First-principles data

DD-RSH-CAM with spin-orbit coupling gives GeOsSe (Pmn21) a calculated excess of the least direct gap over the band gap by DD-RSH-CAM of 0.43 eV. hybrid DFT (HSE06) predicts that HgW7Si14N28 (P-6) has a calculated band gap of 2.68 eV. r2SCAN+rVV10 predicts that La4Cu2Ga2Si2BrF (R3m) has a density of 5.91 g/cm³, an energy above competing phases of 29 meV/atom, a cohesive energy of 4.91 eV/atom and a states at Fermi level of 0.50 per eV per atom. DFT (r2SCAN) gives SrLaZnTaO6 (100) (P21) an ionization energy of 6.04 eV. the study of doping limits (r2SCAN, against HSE06's band edges) gives Ba2GaSbO6 (Fm-3m) a p-type doping limit above the valence-band top of 1.63 eV and a n-type doping limit below the conduction-band bottom of -1.19 eV. DFT (r2SCAN) predicts that Rh4Pd2Pt (R3m) has a shear modulus of 99 GPa and a Young's modulus of 262 GPa. DFT (r2SCAN) gives the (102) surface of LaPtN (P42/mmc) a work function of 2.89 eV. DFT (r2SCAN) predicts that MgZn3Te4 (I-42m) has a density of 5.08 g/cm³, an energy above competing phases of 13 meV/atom and a cohesive energy of 2.58 eV/atom. RPBE predicts that TiTa2WP4 (001) (Pmm2) has an adsorption energy of whole N2 in RPBE of -1.49 eV. r2SCAN+rVV10 gives GaVO3(OH)2 (P-1) a shear modulus of 32 GPa and a Young's modulus of 81 GPa. HSE06+D3 gives NbW2Se2S3Cl (Pm) a formation energy of -0.97 eV/atom. DFT-LDA gives ZrNi4Ge2 (101) (P42/mnm) (without spin polarization) a work function of 4.21 eV. r2SCAN+rVV10 predicts that SnIrTe (P21/c) has a calculated band gap of 0.19 eV. DFT (r2SCAN) predicts that Sc4Hf8Ta4C15 (P2/c) has a density of 10.73 g/cm³, an energy above competing phases of 11 meV/atom, a cohesive energy of 7.81 eV/atom and a states at Fermi level of 0.20 per eV per atom. DFT (r2SCAN) gives ZnSc4In2SnS12 (P21) a shear modulus of 15 GPa and a Young's modulus of 39 GPa. Measurements on CuB2O4 (I-42d) find a volume of 8.90 Å³/atom (diffraction). DFT (r2SCAN) predicts that copper metaborate (P21/c) has a volume of 10.2 Å³/atom. r2SCAN+rVV10 predicts that Cd2Zn5I12 (P21/m) has a shear modulus of 8 GPa and a Young's modulus of 21 GPa. DFT (r2SCAN) predicts that Ta2PdC (P-3m1) has a density of 13.98 g/cm³, an energy above competing phases of 93 meV/atom, a cohesive energy of 7.44 eV/atom and a states at Fermi level of 0.56 per eV per atom. DFT-LDA predicts that Ni2PtSi6 (101) (Immm) (without spin polarization) has a surface energy of 1.13 J/m2. DFT (r2SCAN) predicts that Zr3Ge2AsSeS2 (001) (Pmmn) (remark: on (001), next to S and Zr) has a barrier to splitting gaseous H2 in r2SCAN of 1.55 eV, an energy of H2's fragments side by side in r2SCAN of 1.36 eV and a transition-state energy for splitting H2 in r2SCAN of 1.55 eV. DFT (r2SCAN) gives MgAl2GeP4 (I-42m) a shear modulus of 43 GPa and a Young's modulus of 110 GPa. optB86b-vdW gives TaMoTe2S2 (R-3m) a volume of 22.0 Å³/atom. DFT (r2SCAN) predicts that Sc2HfTaRu4 (R-3m) has a formation energy of -0.74 eV/atom. DFT (r2SCAN) predicts that Pb10Ir6O27 (01-12) (R3m) has a surface energy of 0.87 J/m2.